Calculated properties

GGA-PBE predicts that the (10-10) surface of TaMoN2 in P-3m1 (7.4 Å film) (remark: doubtful: it includes the strain energy of another functional's geometry) has a surface energy σ of 2.08 J m⁻². GGA-PBEsol gives the (001) surface of PtPdGeSi in P21/m (12.2 Å film) a theoretical electronic band gap of 0.00 eV. r²SCAN gives Mn_Co in CoB (cobalt monoboride) in Pnma, no. 62 (1 in 16) a DOS near E_F (about ±0.4 eV) of 0.357 states/eV per atom, a spin polarization P close to the Fermi level of -23.05 %, a net spin magnetisation per cell of 2.075 μB and a largest atomic spin magnetic moment of 1.734 μB. vdW-DF-cx gives Cl substituting for Se (next to 3 Sb) in GeSb2Se4 in R3m (1 in 16) a theoretical occupied-unoccupied gap of 0.000 eV. optB86b-vdW predicts that ordered Sr2ScTa0.5Nb0.5O6 in I4/mmm, no. 139 (remark: doubtful) has a conduction-band effective mass of 0.44 m0. MACE-MPA-0 (machine-learned potential) predicts that Ba2CaPbGe4O12 in I4/mmm, no. 139 has a volume per atom of 12.0 Å³/atom. GGA-PBE gives the ordered Zr0.5Ti0.5N (10-10) surface in R-3m, no. 166 (3.6 Å film) a DOS near E_F (about ±0.2 eV) of 0.715 states/eV per atom. DFT-LDA predicts that a two-dimensional (2D) nanosheet of tetragonal LaOBiS2 (1 layer) has a theoretical minimum vertical band gap of 0.751 eV. In the lab, bulk LaOBiS2 (tetragonal layered, CeOBiS2 type, P4/nmm) shows a band gap of 1.0 eV (powder, diffuse reflectance). r²SCAN+D3(BJ) gives a neutral S vacancy (site 2 of 4) in WSSe in Pm (24-atom cell, from the pure elements) an E_form of 3.61 eV. r²SCAN gives Te substituting for As in In2Al2P3As in Pm (1 in 4) a unit cell dimension a of 7.044 angstrom, a cell parameter along the b axis of 4.052 angstrom, a lattice constant c of 7.119 angstrom, an avg. dopant–NN distance (4 neighbors) of 2.764 angstrom and a ΔV/V (per-atom volumes) of 1.695 %. r²SCAN gives the wurtzite gallium(III) arsenide (10-10) surface in P6_3mc, no. 186 (13.8 Å film) an E_vac − E_CBM of 3.84 eV. Experiment gives GaAs (F-43m) an electron affinity of 4.07 eV (300 K). r²SCAN+rVV10 predicts that the A-lanthana (10-11) surface (8.9 Å film) has an E_vac − E_CBM of 0.83 eV. Experimentally, La2O3 (P-3m1) has an electron affinity of 1.9 eV. GGA-PBEsol gives Si_Ga in a sheet of ordered Ga0.5Al0.5Te (under -0.8% of biaxial strain in its plane, 1 in 9) a theoretical maximum gap around the Fermi energy of 1.649 eV and a theoretical occupied-unoccupied gap of 0.000 eV. revPBE gives the (0001) surface of α-quartz SiO2 in P3221 (9.1 Å film) (remark: doubtful: it includes the strain energy of another functional's geometry) a surface energy σ of 2.11 J m⁻². When SiO2 (quartz, P3121) is measured, the mean surface energy is 0.78 J/m² (powder). DFT-LDA predicts that a two-dimensional (2D) nanosheet of Nb3WTe6S2 has an electron work function of 5.28 eV. GGA-PBEsol gives wurtzite ZnS in P63mc a volume per atom of 19.2 Å³/atom. When it is measured, the volume is 19.81 Å³/atom (diffraction). DFT-LDA gives Bi_Ge (site 1 of 4) in ordered Sn0.125Si0.375Ge0.5 in P1, no. 1 (1 in 16) (remark: doubtful: it includes the strain energy of another functional's geometry) a substitution energy E_sub of 1.29 eV. PBE+D3(BJ) predicts that a two-dimensional (2D) nanosheet of skippenite (Bi2Se2Te) in R-3m, no. 166 (3 layers) has an energy of cleavage of 0.43 J m⁻². r²SCAN predicts that the antifluorite dipotassium oxide (1 1 0) surface (9.0 Å film) has a surface energy σ of 0.38 J m⁻². GGA-PBEsol predicts that Mo_Ta in ordered LiTa0.5Nb0.5O3 in R3, no. 146 (1 in 4) has a unit cell dimension a of 5.133 angstrom, a lattice constant c of 13.76 angstrom, an avg. dopant–NN distance (6 neighbors) of 1.947 angstrom and a ΔV/V (per-atom volumes) of -0.394 %. PET-OMat-S (machine-learned potential) predicts that Sn_Si in NaAlSi in Cmme, no. 67 (under -1% of biaxial strain in the (110) plane, 1 in 8) has a substitution energy E_sub of 0.05 eV. GGA-PBEsol predicts that Mo2Co2Ni in I4/mmm, no. 139 has a DOS near E_F (about ±0.2 eV) of 1.113 states/eV per atom, a spin polarization P close to the Fermi level of -54.88 % and a largest atomic spin magnetic moment of 1.088 μB. rev-vdW-DF2 gives a sheet of γ-GaSe in R3m (3 layers) a theoretical electronic band gap of 1.12 eV. Experiment gives GaSe (R3m) a band gap of 3.5 eV (film, doped, 1 layer, 77 K, Scanning tunnelling spectroscopy). HSE06@PBE predicts that a two-dimensional (2D) nanosheet of MoSeTe in R3m, no. 160 (3 layers) (remark: doubtful) has a valence band maximum below the vacuum level of 3.71 eV.